{"compound": "Lu2O3 (lutetia)", "space_group": "R-3c", "method": "DFT (LDA)", "calculated smallest direct gap [eV]": 3.878, "lab value": "Lu2O3 (Ia-3): band gap = 5.79 eV (optical spectra)"}
{"compound": "BiSbI6", "system": "2D slab, uniaxial strain ε_xx = +1%, x ∥ shortest lattice vector", "method": "DFT-PBE", "mean distance to the nearest neighbour [Å]": 3.069, "height between the outermost atoms [Å]": 3.610, "shortest distance from I to its first shell of neighbours [Å]": 3.060, "longest distance from I to its first shell of neighbours [Å]": 3.122, "transverse strain in the plane [%]": -0.330}
{"compound": "V3NbC3Si", "space_group": "Immm", "method": "DFT (LDA)", "density of states within about 0.2 eV of the Fermi level [states/eV per atom]": 0.652}
{"compound": "Pb3Hf2TiO9", "space_group": "P4/mmm", "system": "at a pressure of 4 GPa", "method": "MS2", "calculated band gap [eV]": 1.95}
{"compound": "MgCd2ZnS4", "space_group": "P3m1", "system": "+0.5% isotropic strain within the (0001) plane", "method": "DFT-PBEsol", "volume [Å³ per atom]": 22.9}
{"compound": "HfPtS4", "space_group": "P2/m", "system": "-2.4% isotropic strain within the (100) plane", "method": "GW (G0W0@PBE)", "calculated band gap [eV]": 1.36}
{"compound": "HfNbTi2O8", "space_group": "C222", "method": "PET-OMat-S (machine-learned potential)", "shear modulus (Hill average) [GPa]": 39.74, "Young's modulus (Hill average) [GPa]": 110.9}
{"compound": "CoNi2Si6", "space_group": "Immm", "system": "at a pressure of 10 GPa", "method": "MACE-MPA-0 (machine-learned potential)", "volume [Å³ per atom]": 12.6}